Computed values

L12 PdCo$_3$ | DFT (PBEsol) | elastic-constant Debye temperature T$_D$ 479.6 K
titanium disulfide (P$\bar{3}$m1, No. 164) | PBE+D3(BJ) | density of states within about 0.2 eV of the Fermi energy 0.182 states/eV per atom | ⟨v$_F$⟩ 3.386 10⁵ m/s | polycrystalline shear modulus in the Voigt-Reuss-Hill approximation 35.51 GPa | E$_{Hill}$ 84.69 GPa | single-crystal elastic constant C11 147.4 GPa | single-crystal elastic constant C12 28.51 GPa
Mg$_2$HfTiO$_6$ (Pmm2, No. 25) | WC (remark: doubtful: it includes the strain energy of another functional's geometry) | ΔE$_f$ -2.84 eV atom⁻¹
RbKNb2O6 (Amm2) | HSE06@PBE | calculated band gap 3.46 eV
HfSi (F-43m) | PET-OMat-S (machine-learned potential) | cell volume per atom 27.8 Å³ per atom; vs measured: HfSi (Pnma): volume = 16.97 Å³/atom (diffraction)
InTl3C3 (P-6m2) | PW91 (remark: doubtful: it includes the strain energy of another functional's geometry) | ΔE$_f$ 1.49 eV atom⁻¹
W$_2$Mo$_2$BP (P2$_1$, No. 4), +1% axial strain in the [100] direction | optB86b-vdW | density of states within about 0.4 eV of the Fermi energy 0.556 states/eV per atom
MgZn$_5$O$_6$ (P3m1, No. 156), -2% axial strain in the [1$\bar{1}$00] direction | DFT (PBEsol) | cell volume per atom 11.7 Å³ per atom
SnWS$_2$Se$_2$ (P3m1, No. 156) | optB88-vdW | ΔE$_f$ -0.31 eV atom⁻¹
MoCrO$_6$ (Amm2, No. 38), +1.5% equibiaxial strain in (001) | DFT (r2SCAN) (remark: doubtful) | ΔE vs. the undeformed cell 3.215 meV per atom
Li$_2$LaIn (Fm$\bar{3}$m, No. 225) | DFT (PBE) | mass density 4.907 g/cm3 | average distance from each atom to its closest neighbor 3.087 Å | a-axis length 7.128 Å | average nearest-neighbor distance at the 8-coordinate La site 3.087 Å
FeMoSi$_2$ (P2$_1$, No. 4), +2% equibiaxial strain in (001) | DFT (PBEsol) | density of states within about 0.2 eV of the Fermi energy 0.790 states/eV per atom | near-E$_F$ spin polarization 5.41 % | maximum spin magnetic moment on a single atom 0.389 μ_B | ΔE vs. the undeformed cell 9.905 meV per atom | mean in-plane normal stress in the tension-positive convention 6.375 GPa
Cd$_2$SSe (C2/m, No. 12) | DFT (PBE) | cell volume per atom 22.3 Å³ per atom
Ta$_3$W$_2$C$_5$ (R$\bar{3}$m, No. 166), strained +1.8% in shear between [1$\bar{1}$00] and [11$\bar{2}$0] | DFT (PBEsol) | density of states within about 0.2 eV of the Fermi energy 0.329 states/eV per atom | ΔE vs. the undeformed cell 2.417 meV per atom | shear component of the stress tensor 4.031 GPa
Y$_2$ScInN$_4$ (R3m, No. 160), at p = 8 GPa | DFT (PBEsol) | calculated minimum direct band gap 1.373 eV
MnFeP$_2$O$_6$, 2D form | DFT (PBEsol) | density of states within about 0.2 eV of the Fermi energy 0.458 states/eV per atom | near-E$_F$ spin polarization -99.92 %
tantalum ditelluride, 2D form | DFT (PBEsol) | workfunction 4.96 eV
potassium iodide (P6$_3$/mmc, No. 194), at p = 2 GPa | WC | calculated minimum direct band gap 3.921 eV; vs measured: KI (rocksalt, Fm-3m) at ambient pressure: band gap = 6.0 eV
Pb$_2$BrI$_3$ (P3m1, No. 156) | GW (G0W0@PBE) | calculated minimum direct band gap 3.149 eV
zinc-blende SiGe | optB88-vdW | incompressibility 71 GPa
VNbC2 (P-6m2) | DFT (PBEsol) | cell volume per atom 10.1 Å³ per atom
SrPbF$_4$ (P4/nmm, No. 129) | rev-vdW-DF2 | cell volume per atom 16.5 Å³ per atom
RbOH (P21/m), +1.5% biaxial strain in the (010) plane, other dimensions held | DFT (r2SCAN) | electron effective mass 0.44 m_e
silver diphosphide (P2$_1$/c, No. 14) | PBE0 | calculated band gap 1.99 eV